DFT results

Within r2SCAN, ordered SnMgS0.5Se1.5 in P3m1 is found to have a me* of 0.51 m0. Within PET-OMat-S (machine-learned potential), HfTiMoPd in P4mm is found to have a volume of 17.1 A^3/atom. AgTlMnTe2 in F222 was studied in HSE06, where its a equals 6.274 Å, its b equals 6.272 Å, its unit cell dimension c equals 15.14 Å, its ρ equals 6.940 g cm⁻³, its average nearest-neighbor distance ⟨dNN⟩ equals 3.010 Å and its shortest Te–neighbor distance in the first coordination shell equals 2.829 Å. Co6PtGe4 in P3m1 was studied in PBEsol, where its net magnetization equals 0.32 μB per atom. MnNi3S4 in P-43m was studied in PET-OMat-S (machine-learned potential), where its GH equals 21.89 GPa, its VRH Young's modulus equals 57.32 GPa, its elastic stiffness constant C11 equals 95.47 GPa, its elastic stiffness constant C12 equals 27.38 GPa, its elastic stiffness constant C44 equals 16.17 GPa and its VRH Poisson's ratio equals 0.309. Within vdW-DF-cx, tetradymite-type Sb2SeTe2 in R-3m (-2% (11-20) biaxial strain) is found to have a strain-induced change in total energy of 6.421 meV atom⁻¹ and an average in-plane stress (σxx + σyy)/2 (tensile > 0) of -1.802 GPa. Within OFR2, Ba2FePtO6 in Fm-3m (+0.8% (110) biaxial strain) is found to have an electronic density of states near the Fermi level (within about 0.2 eV) of 0.468 states/eV per atom, a spin polarization near the Fermi level of -35.29 % and a largest on-site spin moment of 3.747 μB. Within HSE06, Zr3GeO8 in I-42m ([001] axis strained uniaxially by -0.8%) is found to have a volume of 10.9 A^3/atom. Experiment gives unstrained Zr3GeO8 (I-42m) a volume of 10.91 Å³/atom (diffraction). Within PBEsol, NiCu9 in Cm ([001] axis strained uniaxially by -1%) is found to have a volume of 11.2 A^3/atom. FeTi2S4 in Fd-3m (pressure: 6 GPa) was studied in optB88-vdW, where its volume equals 17.2 A^3/atom. RuCu2O5 in I4mm was studied in r2SCAN+D3(BJ), where its a equals 5.385 Å, its unit cell dimension c equals 8.830 Å, its ρ equals 3.996 g cm⁻³ and its average nearest-neighbor distance ⟨dNN⟩ equals 1.841 Å. Within r2SCAN, MgCdZn4Te6 in P3m1 is found to have a volume of 30.3 A^3/atom. PtSn2Ta2S10 in P-3m1 was studied in GAM, where its electronic density of states near the Fermi level (within about 0.4 eV) equals 0.251 states/eV per atom. tin dioxide (SnO2) in I-42d was studied in BEEF-vdW, where its volume equals 22.7 A^3/atom. Measurements on SnO2 (P42/mnm) find a volume of 11.91 Å³/atom (diffraction). Within HSE06, UPtGa5 in P4/mmm (remark: doubtful) is found to have a net magnetization of 0.29 μB per atom. Within LDA, C7H5Br2NO2 in P-1 ([010] axis strained uniaxially by +2%) is found to have a computed lowest direct bandgap of 2.755 eV. Within PBEsol, NaYO2 in P63/mmc (at 10 GPa) is found to have an elastic stiffness constant C33 of 198.0 GPa, an elastic stiffness constant C44 of 31.87 GPa, a VRH Poisson's ratio of 0.300, an aggregate compressional wave velocity VP of 6.691 km/s, a speed of sound (shear waves, polycrystal) of 3.575 km/s and a θD from the mean sound velocity of 510.9 K. C4H6N2Te2Ge in Pmmn was studied in r2SCAN, where its me* equals 1.17 m0. Within WC, Ti3Ag in Pm-3m is found to have an electronic density of states near the Fermi level (within about 0.2 eV) of 1.884 states/eV per atom and a mean magnitude of the group velocity on the Fermi surface of 1.605 10⁵ m/s. LaMnIn5 in P4/mmm (+1% equibiaxial strain in (100), other strain components zero) was studied in WC, where its electronic density of states near the Fermi level (within about 0.2 eV) equals 0.603 states/eV per atom, its spin polarization near the Fermi level equals -24.89 % and its largest on-site spin moment equals 3.089 μB. Within mBEEF, RuTi2O6 in P312 (-0.75% (0001) biaxial strain) is found to have an electronic density of states near the Fermi level (within about 0.2 eV) of 0.292 states/eV per atom, a spin polarization near the Fermi level of -99.09 % and a largest on-site spin moment of 1.349 μB. Within HSE06, C15Bi2O15W3 in P-1 (pressure: 1.5 GPa) is found to have a computed band gap of 2.63 eV. ZrHfSi in I4/mmm was studied in TM, where its electronic density of states near the Fermi level (within about 0.2 eV) equals 0.630 states/eV per atom. ZrNi2Si2 in I4/mmm (+2% biaxial strain in the (100) plane, other dimensions held) was studied in PBEsol, where its computed band gap equals 0.00 eV. Within HSE06, KOsBr6 in R-3m (pressure: 1 GPa) is found to have a computed band gap of 1.02 eV. Within CHGNet 0.3.0 (machine-learned potential), ZrTa4Mo in Amm2 is found to have a volume of 18.6 A^3/atom. Within HSE06, SnTiVN4 in Cmc2_1 is found to have a volume of 10.1 A^3/atom. CdAsP in C2 (lattice parameters set to CdSbP values) was studied in r2SCAN, where its computed lowest direct bandgap equals 1.180 eV. Within PET-OMat-S (machine-learned potential), lead hafnate (PbHfO3) in R3c is found to have a volume of 14.4 A^3/atom. Experiment gives PbHfO3 (Pbam) a volume of 13.97 Å³/atom (diffraction). Within HSE06, ordered FeSn0.8Si0.2 in P4/mmm is found to have a net magnetization of 0.92 μB per atom. Within PBEsol, gallium vanadate (GaVO4) in P1 (remark: doubtful) is found to have a me* of 5.67 m0. Within HSE06, Hf4TiMo in Amm2 (at 2 GPa) is found to have an electronic density of states near the Fermi level (within about 0.2 eV) of 0.743 states/eV per atom.